| compound | symmetry | case | measured | functional | V/N [Å³ per atom] |
|---|---|---|---|---|---|
| AlPN$_2$ | P-6m2, #187 | - | - | PBE+D3(BJ) | 12.2 |
| PdCoNi$_6$ | R-3m, #166 | - | - | PET-OMat-S (machine-learned potential) | 11.5 |
| LiAgCr$_2$O$_4$ | P6$_3$/mmc, #194 | - | - | PBE+U | 11.9 |
| VBGe$_2$ | P3m1, #156 | - | - | PBEsol | 14.7 |
| CdSnSi$_2$O$_7$ | C2, #5 | (001) biaxial strain, ε = -0.75% | - | PBE | 12.3 |
| Zr3S | P6322 | - | - | PBE | 21.8 |
| VNb$_2$MoSi$_8$ | P4/mmm, #123 | - | - | PET-OMat-S (machine-learned potential) | 14.0 |
| TiNbMo2 | Fm-3m | - | - | r²SCAN+rVV10 | 16.2 |
| HfGe$_3$O$_8$ | Cmmm, #65 | - | - | r²SCAN+rVV10 | 10.1 |
| ordered Zr$_5$Al$_{0.5}$Ga$_{0.5}$Sb$_3$ | P-31m, #162 | - | - | r2SCAN | 21.2 |
| TaVC$_2$ | P4/mmm, #123 | - | - | PET-OMAD-S (machine-learned potential) | 10.0 |
| KLi7Mn2O6 | C2/m | - | - | PBE+U | 12.0 |
| Cs$_2$PbCdBr$_6$ | P4/mmm, #123 | - | - | r2SCAN | 38.1 |
| SrAl2ZrO6 | Imm2 | - | - | rigid-ion Morse (force field) | 10.5 |
| GeSi$_2$ | Cm, #8 | - | - | PBE | 21.4 |
| Ba$_3$TiO$_5$ | I4/mcm, #140 | - | - | PBEsol | 17.3 |
| Y4Se3 | R-3m | - | - | PET-OMAD-S (machine-learned potential) | 24.8 |
| wurtzite AlN | P63mc | - | volume = 10.43 Å³/atom (diffraction) | PET-MAD-S 1.6 (machine-learned potential) | 10.4 |
| ordered KTa$_{0.5}$Nb$_{0.5}$O$_3$ | C2, #5 | - | - | r2SCAN | 15.8 |
| HfZr$_2$N$_3$ | C2/m, #12 | - | - | PET-OMAD-S (machine-learned potential) | 11.6 |
| La2FeAlO6 | P4/mmm | - | - | r2SCAN | 11.4 |
| MgHf$_2$O$_5$ | Cmcm, #63 | - | - | SevenNet-0 (machine-learned potential) | 13.5 |
| ZrWN$_2$ | P-3m1, #164 | - | - | r2SCAN | 11.0 |
| ThCr2Si2-type BaRh2As2 | I4/mmm | - | - | PBEsol | 20.9 |